crystal & space group & case & theory & remark & result & experiment \\
\hline
monoclinic Ba$_{2}$BiTaO$_{6}$ & - & - & hybrid DFT (HSE06) & - & m$_{e}$* 0.49 m₀ & - \\
NaLuAg$_{2}$Cl$_{6}$ & R3 & pressure: 6 GPa & hybrid DFT (HSE06) & - & theoretical energy gap 4.66 eV & - \\
Ga$_{2}$AlB$_{2}$P$_{5}$ & R3m & - & DFT (r2SCAN) & - & formation energy per atom -0.30 eV/atom & - \\
Na$_{4}$TeO$_{5}$ & I4 & - & MACE-MPA-0 (machine-learned potential) & - & mean atomic volume 13.8 Å3/atom & Na4TeO5 (P-1): volume 11.88 Å³/atom (diffraction) \\
AgZnIn2 & R-3m & - & r²SCAN+D4 & doubtful & average Fermi velocity 9.840 10⁵ m/s & - \\
Mg$_{2}$Pt$_{2}$ZnIn & P$\bar{4}$m2 & - & DFT (PBEsol) & - & formation energy per atom -0.49 eV/atom & - \\
Ti$_{3}$PO$_{2}$ & P$\bar{3}$m1 & - & DFT (PBEsol) & - & mean atomic volume 11.2 Å3/atom & - \\
VW2Se4Te2 & P3m1 & on the lattice of TaW2Se4Te2 & hybrid DFT (HSE06) & - & maximum spin magnetic moment on a single atom 1.312 μB & - \\